Computed values

Calculations on C12H18Cd2Cl4N6Se2 [P-1] with HSE06+D3 (remark: doubtful) yield a m_h* (harmonic average over directions) of 2.935 m_0.
Experiment gives GeTe (Fm-3m) a volume of 27.27 Å³/atom (diffraction). With OFR2, we obtain for alpha-GeTe an average volume per atom of 26.4 Å3/atom.